Simulation summary

Within r²SCAN, the (010) surface of YSc2In2N5 (Imm2) (6.9 Å film) is found to have a ⟨dNN⟩ of 2.271 Å, a geometric slab thickness excluding atomic radii of 4.718 Å and a shortest interatomic distance of 2.150 Å.
A Mo_{W}^{0} center (next to 3 Ge and 7 Si) in GeMoSi5W2 (Cm) (27-atom cell, from the pure elements) was studied in r²SCAN, where its E_form equals -0.54 eV.
Within PBEsol, a (10-10) film of Ta2C (about 11 Å thick, with Nb for the outermost Ta) is found to have a mean density of states in a window of roughly ±0.2 eV centred on EF of 0.591 states/eV per atom.
Within SCAN, a P_{C} center in CHf3N2 (P-3m1) (1 in 4) is found to have a mean density of states in a window of roughly ±0.4 eV centred on EF of 0.272 states/eV per atom.
A neutral C vacancy (next to 3 Ti and 3 W) in WTi3C4 (R-3m) (32-atom cell, from the pure elements) was studied in PET-OMat-S (machine-learned potential), where its E_form equals 0.04 eV.
wurtzite AlAs(10-10) (10.4 Å film) was studied in PBE+SOC, where its valence band maximum below the vacuum level equals 5.30 eV. In the lab, AlAs (F-43m) shows an ionisation energy of 6 eV.
Within PBE, O6RuSr2Ti (P4/mmm) is found to have a cell length a of 3.931 Å, a c-axis lattice parameter of 7.948 Å, a mass density of 5.680 g cm⁻³, a ⟨dNN⟩ of 2.123 Å and an average distance d_avg from Sr to the 12 nearest atoms of 2.790 Å.
A V_{Sn}^{0} center (7-fold site) in ClNi3PSn2 (R3m) (28-atom cell, from the pure elements) was studied in PBE, where its E_form equals 1.39 eV.
Within HSE06, a sheet of rhombohedral BiI3 (R-3) (2 layers) is found to have a valence band maximum below the vacuum level of 6.96 eV. In the lab, BiI3 (R-3) shows an ionisation energy of 6.3 eV (film, ultraviolet photoelectron spectroscopy).
Within PBE, Co7Ge6Hf4 (Im-3m) is found to have a mean density of states in a window of roughly ±0.4 eV centred on EF of 0.452 states/eV per atom.
Within PET-MAD-S 1.6 (machine-learned potential), CMoW (P21/c) is found to have a G_VRH of 115.0 GPa, a Hill-averaged Young's modulus of 305.4 GPa, a Poisson's ratio (Voigt–Reuss–Hill average) of 0.328, a longitudinal sound speed in the polycrystalline material of 5.884 km/s, an isotropic aggregate VS of 2.977 km/s and a θD from elastic constants of 428.7 K.
Within PBEsol, 2H-AsIn(10-10) (11.2 Å film) is found to have a ⟨dNN⟩ of 2.605 Å, a geometric slab thickness excluding atomic radii of 9.291 Å and a shortest interatomic distance of 2.551 Å.
Within B3LYP, CrWMo2O12 (P4) (remark: doubtful: it includes the strain energy of another functional's geometry) is found to have a formation energy referenced to the P4cc phases of WMoO6 and CrMoO6 of 25.23 meV/atom.
Within r²SCAN, a Pt_{Fe} center in L10 FeNi (1 in 16) is found to have a mean density of states in a window of roughly ±0.4 eV centred on EF of 0.555 states/eV per atom, a spin polarization ratio near the Fermi energy of -54.28 %, a total spin moment ms of the cell of 53.7 μ_B and a largest local magnetic moment (spin contribution) of 2.965 μ_B.
Within r²SCAN, the (11-20) surface of CoAg (R-3m) (9.5 Å film) (remark: doubtful: it includes the strain energy of another functional's geometry) is found to have an E_surf of 1.18 J/m2.
Within r²SCAN, Ga substituting for Si in C40 TaSi2 (P6222) (5.56% Ga) is found to have a mean density of states in a window of roughly ±0.4 eV centred on EF of 0.276 states/eV per atom.
A Ge_{Sb} center in GaSb (25% Ge) was studied in PBEsol, where its calculated widest gap in the density of states around EF equals 0.219 eV and its calculated occupied-unoccupied gap equals 0.000 eV. In the lab, undoped GaSb (cubic, F-43m) shows a band gap of 0.72 eV (300 K).
Within PBEsol, a V_{B}^{0} center (site 1 of 3) in omega-B2W (48-atom cell) is found to have an average outward displacement of the defect's nearest neighbors of 0.000 Å and a largest displacement magnitude among host-lattice atoms of 0.064 Å.
Within PBEsol, Al2CO(11-20) (P-6m2) (8.6 Å film) is found to have a valence band maximum below the vacuum level of 5.18 eV.
Within r²SCAN, BiO4P(001) (Cmcm) (10.8 Å film) is found to have a calculated VBM–CBM gap of 4.39 eV. When bulk BiO4P (phase not stated) is measured, the optical gap is 4.2 eV (Tauc-type extrapolation, hydrothermal powder, UV-Vis diffuse reflectance).
Within PBEsol, ordered NbAs0.5P0.5(010) (Imm2) (11.9 Å film) is found to have an E_surf of 2.77 J/m2.
ordered Cs0.25Rb0.75Cl (Im-3m) was studied in vdW-DF-cx, where its isotropic aggregate VS equals 1.980 km/s and its θD from elastic constants equals 210.7 K.
Within PBE0@PBE, the (11-20) surface of CdZnSSe (R3m) (8.1 Å film) is found to have a calculated VBM–CBM gap of 3.47 eV. In the lab, Cd0.5Zn0.5S0.5Se0.5 (wurtzite, P63mc) shows a band gap of 2.43 eV (film, 300 K, optical transmission).
Within PBE, PdNiSi2 (P21/m) is found to have a mean density of states in a window of roughly ±0.2 eV centred on EF of 0.310 states/eV per atom.
IrS2 (Pa-3) was studied in PET-MAD-S 1.6 (machine-learned potential), where its formation enthalpy equals -0.44 eV per atom. Experiment gives IrS2 (Pnma) a formation enthalpy of -140 kJ/mol (298 K, thermochemical tables).
CdCl4Mn (P2/m) was studied in rev-vdW-DF2, where its formation enthalpy equals -1.19 eV per atom.
A neutral Nb-on-Zr antisite (site 2 of 2) in Zr3NbC4 (R-3m) (32-atom cell) was studied in PBEsol, where its mean density of states in a window of roughly ±0.4 eV centred on EF equals 0.262 states/eV per atom.
Ag(111) (9.4 Å film) was studied in rev-vdW-DF2, where its calculated VBM–CBM gap equals 0.00 eV. In the lab, bulk Ag (Fm-3m) shows a band gap of 0 eV (a metal, no gap).
A (001) thin film of Cr (about 10 Å thick, with Ni for the outermost Cr) was studied in PBE, where its mean density of states in a window of roughly ±0.2 eV centred on EF equals 1.224 states/eV per atom and its largest local magnetic moment (spin contribution) equals 0.000 μ_B.
Within optB86b-vdW, a V_{Hf}^{0} center in CHf (I4/mmm) (under +1% of biaxial strain in the (001) plane, 32-atom cell) is found to have a mean density of states in a window of roughly ±0.4 eV centred on EF of 0.250 states/eV per atom.
CuFe(110) (P4/mmm) (7.0 Å film) was studied in PBE, where its work function equals 4.21 eV.
Within PBEsol, Al2S3(10-10) (R-3c) (5.2 Å film) is found to have a CBM depth below vacuum of 3.78 eV.